At the r2SCAN meta-GGA level, the (011) surface of CaCu2Al5 in Immm (ending in half a plane of Ca over Al) shows a work function of 3.51 eV.
According to r2SCAN meta-GGA, monoclinic hafnium molybdate in C2/c has a nearest neighbours (Mo–O) of 1.68 Å and a nearest neighbours (Hf–O) of 2.11 Å.
At the r2SCAN with HSE06 band edges level, substitutional O on the N site (O_N) in Mg2GaPN4 in Pmn21 (Wyckoff position 2a at (0, 0.66, 0.67), chemical potentials most favourable to the defect) shows a formation energy with Fermi level at valence band top (charge +1) of -1.14 eV and a formation energy with Fermi level at valence band top (charge -1) of 6.32 eV.
At the r2SCAN+rVV10 with HSE06 band edges level, a H-site vacancy (V_H) in C16H10Cl4O6Zn in P-1 (2i site at (0.5, 0.63, 0.51)) shows a unpaired electrons (charge 0) of 1 and a unpaired electrons (charge -1) of 0.00.
At the r2SCAN meta-GGA level, the (0001) surface of LaNiSb in P63/mmc (ending in La over NiSb) shows a work function of 2.86 eV.
According to r2SCAN+U+rVV10, Mo3SCl7 in P3m1 (remark: One compound that might be among its lowest competing phases, Mo15S19 (from the Materials Project, space group P6_3/m, with 68 atoms in its primitive cell), went uncalculated, so the energy above the hull may be too low) has an energy above hull of 18 meV/atom.
At the DD-RSH-CAM level, a Te-site vacancy (V_Te) in bismuth oxytelluride in I4/mmm (remark: further charges may be stable) shows a transition level above valence band (+2/+1) of 0.20 eV, a transition level below conduction band (+2/+1) of 0.00 eV, a transition level above valence band (+1/0) of 0.20 eV and a transition level below conduction band (+1/0) of 0.00 eV.
At the r2SCAN with HSE06 band edges level, substitutional Mg on the In site (Mg_In) in silver indium sulfide in Pna21 (defect formation energy minimized over growth conditions) shows a formation energy with Fermi level in mid gap of 0.45 eV.
At the r2SCAN with HSE06 band edges level, C on P's site in CdSiAsP in Cc shows a transition level above valence band (0/-1) of 0.02 eV and a transition level below conduction band (0/-1) of 1.79 eV.
According to PBE0, Mg on B's site next to a vacancy of B in BN in F-43m (remark: Mg_B–v_B(+1) can rearrange into a lower defect; the host may rearrange around Mg_B–v_B(+1); Mg_B–v_B can rearrange into a lower defect) has a binding energy (positive if they attract) (Mg_B(0) + v_B(+1) → Mg_B–v_B(+1)) of 1.16 eV.
At the r2SCAN meta-GGA level, a randomly mixed alloy of Ca0.2Sr1.8CuO3 in Immm shows a mean sizes of spin moments in atomic spheres (Cu) of 0.46 μB.
According to r2SCAN with HSE06 band edges, a Ge-on-Mg antisite (Ge_Mg) in chalcopyrite magnesium germanium phosphide has an emission width at 300 K (electron capture at charge +2) of 0.29 eV.
According to r2SCAN+rVV10, C10H12CuN2O8S2 in P21/c has an exfoliation energy of 16.2 meV/Å², an exfoliation energy of 20 meV/atom, a layer ionisation energy of 6.15 eV and a layer electron affinity of 4.16 eV.
According to r2SCAN meta-GGA, the (10-10) surface of Ba4SrGa5Sn in P-6m2 (outermost layer half a layer of Ba, subsurface 2 Ga and, on the other side, outermost layer half a layer of Ba, subsurface Ga) has a mean surface energy of 0.69 J/m² and a mean tensile surface stress averaged over directions of 0.5 N/m.
According to r2SCAN+rVV10, the (0001) surface of In2HfF6 in P-3m1 (ending in In over 3 F) has a surface energy of 0.15 J/m².
According to r2SCAN meta-GGA, the (001) surface of Mg2Rh3Zn in Cmmm (outermost layer Mg2Zn, subsurface 3 Rh) has a work function of 3.11 eV.
According to HSE06 hybrid DFT, a Ge interstitial (Ge_i) in Tl2GeSe3 in P-1 (remark: further charges may be stable) has a transition level above valence band (+2/0) of 1.28 eV and a transition level below conduction band (+2/0) of 0.31 eV.
At the r2SCAN meta-GGA level, the (110) surface of PuRh2 in Fd-3m (ending in PuRh over Rh) shows a work function of 3.22 eV.
At the r2SCAN with HSE06 band edges level, a Si-on-S antisite (Si_S) in HP2-silicon disulfide in P21/c (4e site, x = 0.41, y = 0.14, z = 0.58, in the growth limit that most favours the defect) shows a formation energy with Fermi level in mid gap of 2.32 eV.
According to r2SCAN meta-GGA, the (101) surface of Hf2Hg in I4/mmm (outermost layer Hf, subsurface Hg) has a work function of 3.47 eV.
At the r2SCAN+rVV10 with HSE06 band edges level, an Ag-site vacancy (V_Ag) in C6H4Ag2N8 in Pna21 (at (0.15, 0.79, 0.39), Wyckoff 4a) (remark: further charges may be stable) shows a zero phonon line (electron capture at charge 0) of 1.47 eV, a relaxation energy (electron capture at charge 0) of 0.69 eV, a mean phonon energy (electron capture at charge 0) of 60 meV, a classical barrier to nonradiative capture (electron capture at charge 0) of 0.21 eV, an emission peak if radiative (electron capture at charge 0) of 0.77 eV and an emission width at 300 K (electron capture at charge 0) of 0.53 eV.
According to HSE06 hybrid DFT, the complex formed by substitutional C on the Si site and a H interstitial defect (C_Si–H_i) in low quartz (silica) has a binding energy (positive if they attract) (C_Si(0) + H_i(+1) → C_Si–H_i(+1)) of 1.18 eV and a binding energy (positive if they attract) (C_Si(0) + H_i(-1) → C_Si–H_i(-1)) of 1.52 eV.
At the r2SCAN meta-GGA level, a randomly mixed alloy of Nb0.778Ta0.222Si2 in P6222 shows a mixing energy of -0.7 meV/atom, an interaction parameter of -0.012 eV per shared site, a density of 6.43 g/cm³ and a volume above Vegard's law of 0.0 %.
According to r2SCAN+rVV10, a dilute Co solute in pyrite-type PtBi2 in Pa-3 (remark: it replaces Pt) has a heat of solution at saturation of 0.85 eV and a change of volume of -10.0 Å³ per solute atom.
According to r2SCAN meta-GGA, the (10-10) surface of LaPt2In in P63/mmc (outermost layer half a layer of In, subsurface LaPt2) has a work function of 3.68 eV.
At the HSE06 hybrid DFT level, the complex formed by substitutional Hf on the Zr site and an O interstitial (Hf_Zr–O_i) in baddeleyite (zirconia) shows a transition level above valence band (+2/0) of 0.99 eV, a transition level below conduction band (+2/0) of 4.22 eV, a transition level above valence band (0/-2) of 2.46 eV and a transition level below conduction band (0/-2) of 2.74 eV.
At the r2SCAN meta-GGA level, the (10-10) surface of kappa-phase Hf9Mo4Si (outermost layer half a layer of Hf, subsurface 2 Hf and, on the other side, outermost layer half a layer of Hf, subsurface 2 Hf and Si) shows a mean surface energy of 2.20 J/m² and a mean tensile surface stress averaged over directions of 1.3 N/m.
According to r2SCAN meta-GGA, the (110) surface of VPd3 in Pm-3m (outermost layer 2 Pd, subsurface VPd) has a work function of 4.52 eV.
At the r2SCAN with HSE06 band edges level, substitutional N on the O site (N_O) in gamma-magnesium orthosilicate shows a transition level above valence band (0/-1) of 3.50 eV and a transition level below conduction band (0/-1) of 3.49 eV.
According to r2SCAN meta-GGA, the (10-11) surface of YRh5 in P6/mmm (outermost layer YRh2, subsurface Rh) has a work function of 4.18 eV.
At the HSE06 hybrid DFT level, the (001) surface of La2CuScTe5 in Cmc21 (outermost layer half a layer of La, subsurface Te, from the bulk band edges) shows an electron affinity of 3.54 eV.
According to r2SCAN with HSE06 band edges, a La-on-Ba antisite (La_Ba) in BaLa2ZnO5 in I4/mcm (remark: further charges may be stable) has a unpaired electrons (charge +1) of 0.00 and a unpaired electrons (charge 0) of 1.